Computed values

CuSiO₃ (No. 51) was studied in spin-polarised G₀W₀@r²SCAN, where its margin from the conduction edge up to the lowest empty d level by G0W0 from r2SCAN equals 0.00 eV.
Within r2SCAN meta-GGA, beta-ZrNiH (No. 63) is found to have a volume of 11 Å³/atom. In experiments on ZrNiH (Cmcm), the volume is 11.76 Å³/atom (diffraction).
Within r²SCAN+rVV10, BaMg₂Se₃ (No. 71) is found to have a volume of 26 Å³/atom.
Within HSE06 hybrid DFT, Gd2Ge2O7 (P1) is found to have a calculated least direct gap of 5.21 eV.